Calculated properties

Calculations on CoAsO4 (Pmn21) with r²SCAN+U yield a cell volume per atom of 10.9 Å³/atom.
With r²SCAN+rVV10, we obtain for PbBeF4 (P4/n) a cell volume per atom of 12.1 Å³/atom. Experimentally, PbBeF4 (Pnma) has a volume of 12.91 Å³/atom (diffraction).
Calculations on CuMgScS3 (R3m) with r²SCAN+rVV10 yield a cell volume per atom of 17.9 Å³/atom.
With HSEsol, we obtain for Cs2NaInP2 (#72) a cell volume per atom of 30.3 Å³/atom.
Calculations on CaLaCoO4 (#65) with r²SCAN+U yield a cell volume per atom of 12.1 Å³/atom.
With r²SCAN+U, we obtain for Sr2MoO4 (#71) a cell volume per atom of 14.3 Å³/atom.
Calculations on KNiAuF6 (#119) with HSE06 yield a cell volume per atom of 16.7 Å³/atom.
Calculations on SbBO3 (P21/c) with r2SCAN yield a cell volume per atom of 13.8 Å³/atom.
Calculations on LaVON2 (#63) with PBE yield a cell volume per atom of 16.0 Å³/atom.
With PBEsol, we obtain for Mg3Hf2Ta2S8 (#8) a cell volume per atom of 17.1 Å³/atom.
With r²SCAN+rVV10, we obtain for Cs2KAu3Sb2 (#166) a cell volume per atom of 34.9 Å³/atom.
Calculations on Cs2MgI4 (#40) with r²SCAN+rVV10 yield a cell volume per atom of 48.7 Å³/atom.